Simulation summary

Task: estimate the DFT (r2SCAN) result for MgPb3S2SeTe [I4mm, #107] (+1.6% axial strain in the [110] direction).
Answer: atomic volume 28.4 Å^3/atom

Task: estimate the OFR2 result for Nb3Au2 [I4/mmm, #139].
Answer: atomic volume 17.3 Å^3/atom
Experiment gives it a volume of 17.34 Å³/atom (diffraction).

Task: estimate the DFT (r2SCAN) result for CdGa4P4S [R3m, #160] (biaxial ε_∥ = -0.75%, (10-10) plane).
Answer: E(ε) − E(0) 1.416 meV per atom and average in-plane normal stress (+ tensile, − compressive) -1.330 GPa

Q: What does DFT-PBEsol give for VCoGe [Pnma] (-1.6% biaxial strain in the (001) plane) (remark: doubtful: the average over energy may be far from the value at the Fermi level itself, and can even change the other way)?
A: The DOS within ~0.4 eV of E_F is 0.908 states/eV per atom.

Q: What does vdW-DF-C09 give for YAlCO [R-3m] (-1.6% uniaxial strain along [11-20]) (remark: doubtful)?
A: The CBM effective mass is 0.36 mₑ.

Q: What does HLE16 give for Al2Ga4SbPAs4 [Cm, #8]?
A: The calculated minimum direct band gap is 0.927 eV.

Q: What does hybrid DFT (HSE06) give for ordered Ba3ZnGa0.5In1.5 [Immm, #71]?
A: The DOS within ~0.4 eV of E_F is 0.649 states/eV per atom.

Task: estimate the r2SCAN+D3(BJ) result for C20H14N2O8 [P-1, #2] (remark: doubtful: two programs disagree under rVV10).
Answer: a-axis length 3.682 Å and smallest first-neighbour distance of oxygen 1.029 Å
As measured, it has a = 10.261, b = 12.294, c = 3.775 Å (single crystal, 296 K, single-crystal diffraction, on the paper's own axes).